Calculated properties

RPBE gives alpha-Ca (under uniaxial strain of -3% in the [001] direction) a density of states within about 0.2 eV of the Fermi energy of 1.311 states/eV per atom, an E(ε) − E(0) of 0.870 meV atom⁻¹ and a uniaxial stress (tension positive) of -0.200 GPa. DFT (LDA) gives VSeTe (P-6m2) (on the lattice of MoSeTe) a net magnetization of 0.18 μ_B/atom. DFT-HSE06 predicts that Sn$_3$SiC$_4$ (P$\bar{4}$3m) (P$\bar{4}$2m-type ordering) has a calculated bandgap energy of 2.46 eV. SCAN predicts that cubic SrZrO$_3$ (Pm$\bar{3}$m) has a calculated lowest direct bandgap of 4.203 eV. PET-OMat-S (machine-learned potential) gives WPtSi (Pnma) a modulus of rigidity (Hill average) of 65.14 GPa and a Hill Young's modulus E$_H$ of 178.6 GPa. DFT-PBE gives MgCd$_3$Zn$_3$O$_7$ (Cm) (under uniaxial strain of +1.6% in the [001] direction) a lattice constant a of 14.84 Å, a lattice parameter b of 3.386 Å, a c-axis length of 8.539 Å, a density of 5.586 g/cm^3, an average distance from each atom to its closest neighbor of 2.064 Å and a minimum first-shell distance around Zn of 1.994 Å. Measurements on unstrained LaHg2 (P6/mmm) find a volume of 25.83 Å³/atom (diffraction). DFT-PBEsol gives LaHg$_2$ (P6/mmm) ((0001)-plane biaxial strain: -1%) a V/N of 25.2 Å3/atom. SCAN predicts that SiGe9 (Imm2) has a formation energy per atom of 0.01 eV atom⁻¹. DFT (LDA) gives NiAs-type NiBi (P63/mmc) (-2% uniaxial strain along [0001]) a density of states within about 0.2 eV of the Fermi energy of 0.621 states/eV per atom, a Fermi-surface average of v$_F$ of 6.361 10⁵ m/s, an E(ε) − E(0) of 2.493 meV atom⁻¹ and a uniaxial stress (tension positive) of -2.387 GPa. PET-OMat-S (machine-learned potential) gives hcp Re ((11$\bar{2}$0)-plane biaxial strain: +2%) (remark: without LO-TO splitting) an ω$_{max}$(Γ) of 108 cm⁻¹. Experimentally, WS2 (P63/mmc) has a volume of 17.68 Å³/atom (diffraction). r²SCAN+D3(BJ)-ATM gives WS$_2$ (P6$_3$/mmc) a V/N of 18.2 Å3/atom. DFT-PBEsol predicts that La$_2$PdCoSi$_4$ (Amm2) has a density of states within about 0.2 eV of the Fermi energy of 0.364 states/eV per atom. DFT-PBE gives Nb3N5 (Cmcm) (+2.4% uniaxial strain along [100]) a lattice constant a of 3.980 Å, a lattice parameter b of 10.22 Å, a c-axis length of 10.27 Å, a density of 5.547 g/cm^3, an average distance from each atom to its closest neighbor of 2.003 Å and a minimum first-shell distance around N of 1.933 Å. DFT (LDA) gives Nb$_3$AsP$_2$ (Cm) (ordered Cm structure with 42% unlike-atom pairs) a calculated bandgap energy of 0.00 eV. LDA (VWN) gives Fe5Pt2Ni4Ag (Pmm2) (+2.25% shear strain between [010] and [001]) a net magnetization of 1.36 μ_B/atom. PET-OMat-S (machine-learned potential) gives AlGaN$_2$ (R$\bar{3}$m) a formation energy per atom of -0.64 eV atom⁻¹.